First-principles data

Within MACE-MPA-0 (machine-learned potential), CdSnSe2 (space group P4mm) (remark: doubtful: it includes the strain energy of another functional's geometry) is found to have a ΔEf of -0.26 eV per atom.

RuPtGeSi (space group P2₁) was studied in PET-OMat-S (machine-learned potential), where its cell volume per atom equals 14.4 Å3/atom.

Within PBEsol, Na₂MgSn (space group P6₃/mmc) (biaxially strained by +3% in the (0001) plane, cell otherwise fixed) (remark: without LO-TO splitting) is found to have a highest optical phonon frequency at Γ of 196 cm⁻¹.

Within r2SCAN, MgSiN2 (space group R3m) is found to have a ΔEf of -0.99 eV per atom.

Within PBEsol, Sc₂GaAlO₆ (space group Cm) (remark: doubtful: two programs disagree under PBEsol) is found to have a hole eff. mass (directional harmonic avg.) of 1.754 m₀.

Within HSE06@PBE, GaAlB₂N₄ (space group P3m1) is found to have a calculated lowest direct bandgap of 4.230 eV.

Within HSE06@PBE, HfZrSi2O8 (space group I-4m2) (-4.5% biaxial strain in the (001) plane, other dimensions held) is found to have a calculated band gap Eg of 7.41 eV.

Within LDA, zinc-blende InAs (space group F-43m) (+0.75% uniaxial strain along [111]) (remark: without LO-TO splitting) is found to have a highest optical phonon frequency at Γ of 214 cm⁻¹. As measured, unstrained InAs (F-43m) has a highest zone-centre phonon of 221.8 cm⁻¹ (polycrystal, 295 K, micro-Raman).

ordered Si₁.₅Ge₁.₅N₄ (space group Cc) (+1.8% shear deformation between [001] and [010]) was studied in r2SCAN+rVV10 (remark: doubtful), where its hole eff. mass (directional harmonic avg.) equals 1.493 m₀.

Within r2SCAN+D3(BJ), BiSbSe₃ (space group R3m) is found to have a calculated lowest direct bandgap of 0.478 eV.

macedonite (PbTiO₃) (ε_biax = +3.6% in the (100) plane) was studied in HSE06 (remark: doubtful: it includes the strain energy of another functional's geometry), where its E_strain equals 6.801 meV/atom.

Within GFN1-xTB (tight binding), ordered PbSe₀.₂₅Te₀.₇₅ (space group R3̄m) (under uniaxial strain of -1.5% in the [112̄0] direction) is found to have a cell volume per atom of 28.9 Å3/atom.

Ta₂VSi₆ (space group C222) was studied in PBEsol, where its density of states within about 0.2 eV of the Fermi energy equals 0.418 states/eV per atom.

VNiSi₄ (space group R3̄m) was studied in MACE-MPA-0 (machine-learned potential), where its cell volume per atom equals 14.1 Å3/atom.

Within PET-OMat-S+D3(BJ) (machine-learned potential), AlSe (space group C2/m) is found to have a cell volume per atom of 25.6 Å3/atom.

Ta₂Nb₂VN₅ (space group Imm2) (at 2 GPa) was studied in PBEsol, where its density of states within about 0.2 eV of the Fermi energy equals 0.430 states/eV per atom.

Within WC, FeNi₃S₈ (space group R3̄) (remark: doubtful: it includes the strain energy of another functional's geometry) is found to have a ΔEf of -0.45 eV per atom.

Within MACE-MPA-0 (machine-learned potential), ordered Ge₀.₅₆₂₅Si₀.₄₃₇₅ (space group P3m1) (ε_biax = +1.5% in the (101̄0) plane) is found to have a cell volume per atom of 22.5 Å3/atom.

Fe₃Co₂Ni (space group P4/mmm) (under uniaxial strain of +3% in the [001] direction) was studied in LDA, where its net spin moment equals 1.95 μB per atom.

NaScSe₂ (space group R3̄m) was studied in PBEsol, where its cell volume per atom equals 22.4 Å3/atom.

A sheet of CuCrO4 was studied in WC, where its ΔEf equals -1.08 eV per atom.

Within GLLB-SC, ordered Ga₀.₇₅Al₀.₂₅N (space group Pm) is found to have a conduction-band effective mass of 0.23 m₀.

NaAgIn₂S₄ (space group C2/m) was studied in MS2, where its conduction-band effective mass equals 0.18 m₀.

SrCdF₄ (space group P4/nmm) was studied in PBEsol, where its hole eff. mass (directional harmonic avg.) equals 2.457 m₀, its G_VRH equals 28.28 GPa, its Young's modulus (Voigt–Reuss–Hill average) equals 76.77 GPa, its elastic tensor component C11 equals 128.8 GPa and its elastic tensor component C12 equals 79.86 GPa.